Simulation summary

r2SCAN meta-GGA gives Sn4Rh2Nd in Pnma an energy of formation of -0.7 eV per atom.
DFT (PBEsol) predicts that AlZnTi2 in P4/mmm has an energy of formation of -0.3 eV per atom.
r2SCANh predicts that In2Cs3I7 in I4/mmm has an energy of formation of -1.2 eV per atom.
r2SCAN+rVV10 gives WAl15Sb12As4 in R3m an energy of formation of -0.2 eV per atom.
r2SCANh gives Ga16Ge8SeS7 in I-4 an energy of formation of -0.4 eV per atom.
r2SCAN+rVV10 predicts that Bi2PbPo2S2 in R-3m has an energy of formation of -0.4 eV per atom.
r2SCAN meta-GGA gives InLiSi2O6 in C2/c an energy of formation of -2.7 eV per atom.
r2SCAN+rVV10 predicts that LaGaBi2 in P6/mmm has an energy of formation of -0.7 eV per atom.
r2SCAN+rVV10 gives HgCdOSe in Pca21 an energy of formation of -0.6 eV per atom.
r2SCAN meta-GGA gives Ir7CrN16 in P1 an energy of formation of 0.2 eV per atom.
r2SCAN+rVV10 predicts that SmNaTe2 in R-3m has an energy of formation of -1.6 eV per atom.
r2SCAN+D4 predicts that orthorhombic silicon diselenide in Ibam has an energy of formation of -0.5 eV per atom. In experiments on SiSe2 (Ibam), the formation enthalpy is -180 kJ/mol (298 K, thermochemical tables).